DFT results

Calculations on Au$_{3}$Ba$_{2}$Si [Pmm2] with PBEsol yield a cell volume per atom of 26.7 Å^3/atom.
Calculations on RhS$_{6}$Sc$_{3}$ [R$\bar{3}$] with PBEsol yield a cell volume per atom of 19.0 Å^3/atom.
With WC, we obtain for LaMgRh$_{4}$ [F$\bar{4}$3m] a calculated band-gap energy of 0.00 eV.
With HSE06@PBE, we obtain for ordered In$_{0.5}$Al$_{0.5}$N [P$\bar{4}$m2] (under 3 GPa) a calculated smallest valence-to-conduction band gap at the same k-point of 2.348 eV. Measurements on In0.5Al0.5N (alloy, wurtzite, P63mc) find an optical gap of 2.56 eV (film, sputtered on sapphire, degenerate n-type 10^20-10^21 cm-3, Burstein-Moss shifted).
Calculations on CsLi$_{2}$Sb [R$\bar{3}$m] with HSE12 yield an electron effective mass of 0.26 m₀.
With LDA, we obtain for Pb5STe4 [R3m] (remark: without LO-TO splitting) a highest phonon wavenumber at q = 0 (without LO–TO splitting) of 220 cm^-1.
Calculations on AlGeTe$_{3}$ [P$\bar{3}$1m] with SCAN yield a calculated smallest valence-to-conduction band gap at the same k-point of 1.403 eV.
Calculations on AlAsO$_{4}$ [I$\bar{4}$] (+2% (001) biaxial strain) with PBEsol yield a calculated smallest valence-to-conduction band gap at the same k-point of 4.487 eV.
Calculations on C$_{2}$N$_{3}$V$_{2}$W$_{3}$ [P$\bar{6}$m2] with r2SCAN yield a bulk resistivity at room temperature of 67.1 μΩ-cm.
Calculations on CsF$_{2}$H [R$\bar{3}$m] with HSE06+BSE yield an electron–hole binding energy of the lowest direct excitonic state of 2.235 eV, an energy of the first bright exciton of 6.460 eV and an index of refraction n at a wavelength of 589 nm accounting for electron-hole attraction of 1.448.
With HSE06+D3(BJ), we obtain for In4Se3S [R3m] (remark: without LO-TO splitting) a highest phonon wavenumber at q = 0 (without LO–TO splitting) of 277 cm^-1.
Calculations on LiGaSTe [Cc] with PBEsol yield a G$_{VRH}$ of 16.39 GPa, a modulus of elasticity (Hill average) of 42.79 GPa, a Γ-point frequency of the computational cell's topmost phonon branch of 381.5 cm^-1, a ν (Hill average) of 0.306, a v$_{L}$ (polycrystal) of 3.795 km/s and a speed of sound (shear waves, polycrystal) of 2.008 km/s.
Calculations on Hf$_{2}$LiNZr [P4/mmm] with PET-OMat-S (machine-learned potential) yield a G$_{VRH}$ of 63.30 GPa, a modulus of elasticity (Hill average) of 162.8 GPa, a c$_{11}$ of 233.4 GPa, a c$_{12}$ of 80.83 GPa, a c$_{13}$ of 71.85 GPa and a c$_{33}$ of 223.1 GPa.
Calculations on HfK$_{2}$NbO$_{6}$ [Fm$\bar{3}$m] with PBEsol (remark: doubtful) yield a bulk resistivity at room temperature of 40.4 μΩ-cm.
Calculations on AgAl$_{2}$Zr$_{2}$ [P4/mbm] with PET-OMat-S (machine-learned potential) yield a cell volume per atom of 19.3 Å^3/atom.
Calculations on rock-salt NTi [Fm$\bar{3}$m] with r2SCAN yield a density of states within about 0.4 eV of the Fermi energy of 0.405 states/eV per atom.
Calculations on Br$_{4}$Cl$_{2}$CsHfLi [C2] with rSCAN (remark: doubtful: it includes the strain energy of another functional's geometry) yield a formation enthalpy of -1.99 eV per atom.
Calculations on Au$_{2}$SrZn$_{2}$Zr [P$\bar{3}$m1] with HSE06 yield a K$_{0}$ of 70 GPa.
With r2SCAN, we obtain for BaLiNaO$_{4}$Sn [I$\bar{4}$] a crystallographic density D$_{x}$ of 4.881 g/cm^3, an average nearest-neighbour interatomic distance of 2.110 Å, a lattice parameter a of 5.712 Å, a cell length c of 7.298 Å, a mean Li–neighbor distance (4 nearest neighbors) of 2.034 Å and a mean Na–neighbor distance (4 nearest neighbors) of 2.322 Å.
With PBEsol, we obtain for Lu$_{2}$NbO$_{8}$V [I$\bar{4}$] a cell volume per atom of 11.5 Å^3/atom.
Calculations on C$_{2}$CoSc [P4/nmm] with r2SCAN+rVV10 yield a density of states within about 0.2 eV of the Fermi energy of 0.137 states/eV per atom.
Calculations on full-Heusler Pd$_{2}$SnTi with HSE06 yield a density of states within about 0.2 eV of the Fermi energy of 0.428 states/eV per atom and a mean magnitude of the group velocity on the Fermi surface of 4.981 10⁵ m/s.
Calculations on GaAl4PAs4 [Imm2] with rMS-RPBEl yield a hole effective mass (harmonic mean over directions) of 0.256 m₀.
With r2SCAN, we obtain for Eu$_{3}$LaPo$_{4}$ [Pm$\bar{3}$m] a K$_{0}$ of 37 GPa.
Calculations on CsGaHSb [P3m1] with PBEsol yield a calculated band-gap energy of 0.65 eV.
Calculations on TaAs [I41md] (+1.5% uniaxial strain along [001]) with HISS yield a calculated band-gap energy of 0.00 eV.
With r2SCAN+SOC, we obtain for Ti2RuSi2 [Immm] a cell volume per atom of 14.7 Å^3/atom.
With PBEsol, we obtain for OZn [P3m1] a lowest zone-center optical phonon frequency (negative if imaginary) of 48.18 cm^-1, an average lattice thermal conductivity at room temperature of 33.65 W/(m K), a phonon thermal conductivity κ$_{ph}$ in the plane normal to c at room temperature of 35.73 W/(m K) and an average lattice thermal conductivity of the isotopically pure crystal at room temperature of 36.90 W/(m K). In the lab, OZn (P63mc) shows a thermal conductivity of 60 W/(m K) (300 K). In the lab, OZn (wurtzite, P63mc) shows a thermal conductivity of 60 W/(m K) (in the basal plane).
With r2SCAN, we obtain for OTi$_{6}$ [P$\bar{3}$1m] ([0001] axis strained uniaxially by +1.2%) a calculated band-gap energy of 0.00 eV.
With r2SCAN, we obtain for HfVW$_{2}$ [Cmmm] a crystallographic density D$_{x}$ of 15.18 g/cm^3, an average nearest-neighbour interatomic distance of 2.636 Å, a lattice parameter a of 3.189 Å, a unit-cell edge length b of 4.639 Å, a cell length c of 8.833 Å and a ⟨d$_{NN}$⟩ (Hf site, 14-fold coordination) of 3.033 Å.
With r2SCAN+SOC, we obtain for AuPt$_{3}$Zn$_{4}$ [P4/mmm] a formation enthalpy of -0.50 eV per atom.
With r2SCAN, we obtain for Au$_{2}$Nb$_{3}$ [I4/mmm] a lattice parameter a of 3.402 Å, a cell length c of 15.29 Å, a crystallographic density D$_{x}$ of 12.63 g/cm^3, an average nearest-neighbour interatomic distance of 2.845 Å, a shortest Nb nearest-neighbour distance of 2.843 Å and a maximum distance from Nb to its first-shell neighbors of 3.402 Å. When it is measured, a = 3.38, c = 15.18 Å (diffraction).